Relaxed structures from a DFT study of β-Ga2O3 (C2/m) with Bi on 4.17% of the Ga sites (1.6×10²¹ cm⁻³); periodic array of neutral dopants, site beside 6 O, at the undoped r2SCAN lattice

They can include metastable forms, forms that only their symmetry keeps from distorting, and reference structures, such as a clean host or a free molecule. Many lattices were held, and may come from another functional.

A doped cell (1 Bi, 23 Ga and 36 O atoms), relaxed in r2SCAN on the undoped crystal's lattice:
60
Lattice="4.7396 4.5596 5.6432 -4.7396 4.5596 -5.6432 -7.5168 4.5596 5.6385" pbc="T T T"
Ga -4.015 4.497 -3.959
O -3.522 4.564 -2.19
Ga -6.848 7.599 -1.648
O -5.8 6.102 -1.395
Ga -3.915 6.071 -0.983
O -8.176 7.599 -0.351
O -2.025 3.04 -0.329
O -2.045 6.068 -0.319
O -4.12 4.55 0.355
O -4.109 7.599 0.386
O -10.221 9.124 0.358
Ga -8.342 6.072 1.038
Ga -8.342 9.127 1.038
Ga -2.284 4.593 1.069
Ga -2.237 7.599 1.082
O -0.458 1.295 1.443
O -0.458 4.784 1.443
O -6.444 6.073 1.376
O -0.329 7.599 1.407
O -6.444 9.126 1.376
Bi 0.729 3.04 1.631
Ga -5.459 7.599 1.623
Ga -5.443 4.569 1.667
Ga 0.724 6.142 1.684
O -2.566 3.04 2.215
O -2.681 6.1 2.237
O -8.698 7.599 2.206
O -2.681 9.099 2.237
O -8.692 10.659 2.199
O -4.925 7.599 3.344
O -4.957 4.533 3.429
O -4.957 10.665 3.429
O 1.217 6.075 3.453
O 1.318 3.04 3.649
Ga -2.044 6.067 3.952
Ga -8.217 7.599 3.977
Ga -2.044 9.132 3.952
Ga -8.238 10.63 3.996
O -1.06 4.537 4.248
O -1.06 7.599 4.239
O -7.205 6.085 4.297
O -7.205 9.114 4.297
O -7.239 12.159 4.279
Ga -5.235 6.086 4.505
Ga -5.235 9.112 4.505
Ga 0.844 7.599 4.59
Ga -5.335 12.159 4.616
Ga 0.825 4.568 4.66
O 2.695 4.571 5.324
O -3.353 6.009 5.264
O -3.353 9.19 5.264
O -5.222 7.599 5.75
O 0.62 6.089 5.998
O -5.481 10.634 6.001
Ga -3.519 7.599 6.644
Ga 2.456 6.046 6.713
O -1.663 7.599 7.001
Ga -0.703 6.07 7.31
O -3.952 9.1 7.843
Ga -3.498 9.128 9.64

A doped cell (1 Bi, 23 Ga and 36 O atoms), relaxed in r2SCAN on the undoped crystal's lattice:
60
Lattice="4.7396 4.5596 5.6432 -4.7396 4.5596 -5.6432 -7.5168 4.5596 5.6385" pbc="T T T"
Ga -4.033 4.546 -3.97
O -3.64 4.537 -2.19
Ga -6.845 7.599 -1.674
O -5.829 6.097 -1.384
Ga -3.921 6.087 -1.065
O -2.029 3.04 -0.365
O -8.162 7.599 -0.353
O -2.044 6.099 -0.324
O -4.042 4.597 0.319
O -4.105 7.599 0.344
O -10.268 9.079 0.326
Ga -2.198 1.516 1.032
Ga -2.198 4.563 1.032
Ga -8.335 6.141 1.025
Ga -8.335 9.058 1.025
Ga -2.227 7.599 1.066
O -0.311 7.599 1.34
O -0.318 1.497 1.395
O -0.318 4.583 1.395
O -6.405 6.058 1.401
O -6.405 9.141 1.401
Ga 0.63 3.04 1.654
Ga -5.268 4.625 1.694
Ga 0.707 6.093 1.673
Ga -5.429 7.599 1.668
O -2.585 3.04 2.193
O -2.604 6.07 2.207
O -8.686 7.599 2.196
O -2.604 9.129 2.207
O -8.903 10.316 2.362
O 1.198 3.04 3.409
O -4.916 7.599 3.438
O -4.933 4.567 3.474
O 1.1 6.102 3.453
O -4.933 10.632 3.474
Ga -2.093 6.053 3.966
Ga -8.22 7.599 3.961
Ga -2.093 9.146 3.966
Ga -8.236 10.576 4.046
O -7.272 12.159 4.072
O -1.089 4.542 4.259
O -7.205 6.101 4.292
O -1.149 7.599 4.278
O -7.205 9.098 4.292
Ga 0.818 4.552 4.579
Ga -5.319 6.079 4.596
Ga 0.778 7.599 4.614
Ga -5.319 9.119 4.596
Ga -5.351 12.159 4.584
O -3.44 5.934 5.248
O -3.44 9.265 5.248
O 2.696 4.54 5.319
O -5.612 7.599 5.935
O 0.698 6.042 5.962
O -5.528 10.679 5.969
Bi -3.525 7.599 6.911
O -1.32 7.599 7.004
Ga -0.529 6.014 7.337
O -4.163 9.442 8.005
Ga -3.497 9.182 9.69
